First-principles data

r2SCAN meta-GGA run on tetragonal Fe8Ag (I4/mmm, no. 139), (001) plane strained biaxially by -1.2% finished: net spin moment = 2.38 μ_B/atom
r2SCAN meta-GGA run on monoclinic Mn3AsCl2Br (Pm, no. 6), in the unit cell of Cd3AsCl2Br finished: net spin moment = 2.14 μ_B/atom
PBEsol+U+SOC run on tetragonal YUO4 (P4/mmm, no. 123), (001) plane strained biaxially by +2.4% finished: net spin moment = 0.12 μ_B/atom
PBEsol+SOC run on L10 NiFe (P4/mmm, no. 123) finished: net spin moment = 1.57 μ_B/atom; vs experimental value: Fe0.5Ni0.5 (alloy, Fm-3m): saturation moment per atom 1.65 μB (magnetisation)
r2SCAN meta-GGA run on PbFCl-type GdOCl, +3% strain applied along the [001] axis finished: net spin moment = 2.33 μ_B/atom
r2SCAN meta-GGA run on Nb2FeCoNi2GaAl (Pmm2) finished: net spin moment = 0.50 μ_B/atom
vdW-DF-C09 run on NiAgF4 (Cmmm) finished: net spin moment = 0.20 μ_B/atom
r2SCAN meta-GGA run on tetragonal Cr2Pt3 (I4/mmm, no. 139) (remark: doubtful: it relaxed to a cell whose proportions differ from the given one's by over 8%) finished: net spin moment = 1.38 μ_B/atom
HSE06 hybrid DFT run on rhombohedral Sc2TiInO6 (R3, no. 146) finished: net spin moment = 0.10 μ_B/atom
r2SCAN meta-GGA run on triclinic RuCo3NiAg3 (P1, no. 1), P1 atomic arrangement with 47% mixed pairs finished: net spin moment = 1.04 μ_B/atom
HSE06 hybrid DFT run on triclinic Fe4Co4SiGe3 (P-1, no. 2) (remark: doubtful: the cells may be in different spin or electronic states, so their differences needn't come from the stated change) finished: net spin moment = 1.30 μ_B/atom
MS-PBEl run on hexagonal Mn3Al (P63/mmc, no. 194) (remark: not the ground state) finished: net spin moment = 1.42 μ_B/atom